SrAg2SiS4 (space group I-42m)
functional: r2SCAN
energy of formation: -1.02 eV per atom

ZnIn2Se4 (space group I-4)
functional: r2SCAN+rVV10
energy of formation: -0.74 eV per atom

HfTlNaF6 (space group P4/nmm)
functional: r2SCAN
energy of formation: -3.40 eV per atom

LuSeCl (space group Pmmn)
functional: r2SCAN+rVV10
energy of formation: -2.32 eV per atom

ScAgS2 (space group P1), ISPIN = 1
functional: r2SCAN
energy of formation: -1.42 eV per atom

MgB4 (space group Pnma)
functional: PBE
energy of formation: -0.14 eV per atom
expt.: formation enthalpy -71.93 kJ/mol (calorimetry)

IrBa2O4 (space group I4/mmm)
functional: HSE06+D3
energy of formation: -2.04 eV per atom

LiCu(BF4)F2 (space group Ama2)
functional: r2SCAN
energy of formation: -2.67 eV per atom

Ca2AsCl (space group R-3m)
functional: r2SCAN
energy of formation: -1.92 eV per atom

Pd2Se3 (space group Pmmn)
functional: r2SCAN+rVV10
energy of formation: -0.27 eV per atom

CoLa2BaS5 (space group I4/mcm)
functional: r2SCAN
energy of formation: -2.08 eV per atom

chalcopyrite AgTlSe2 (space group I-42d)
functional: PBE0
energy of formation: -0.28 eV per atom

LiHF2 (space group R-3m)
functional: HSE06
energy of formation: -2.41 eV per atom
expt.: formation enthalpy -225.22 kcal/mol (298 K)

CoB2O4 (space group C2/c)
functional: r2SCAN
energy of formation: -2.15 eV per atom

Ti4C2N (space group C2/m)
functional: r2SCAN
energy of formation: -1.25 eV per atom

BaRhO3 (space group Pm-3m)
functional: r2SCAN
energy of formation: -1.76 eV per atom

Co2AgSeCl3 (space group P-4m2)
functional: r2SCAN
energy of formation: -0.65 eV per atom

Li11P2S9Cl3 (space group P1)
functional: r2SCAN+rVV10
energy of formation: -1.35 eV per atom

Na3La5Sb6 (space group R3)
functional: r2SCAN+rVV10
energy of formation: -1.11 eV per atom

Os2TbSiB (space group I4mm)
functional: PBE
energy of formation: -0.50 eV per atom

NiTi3 (space group I-42m)
functional: r2SCAN
energy of formation: -0.17 eV per atom

YMgScO4 (space group Cmc21)
functional: PBE
energy of formation: -3.25 eV per atom

TaCsS5 (space group P2_1)
functional: r2SCAN+rVV10
energy of formation: -0.90 eV per atom

SnMnPd2 (space group Fm-3m)
functional: PBE
energy of formation: -0.38 eV per atom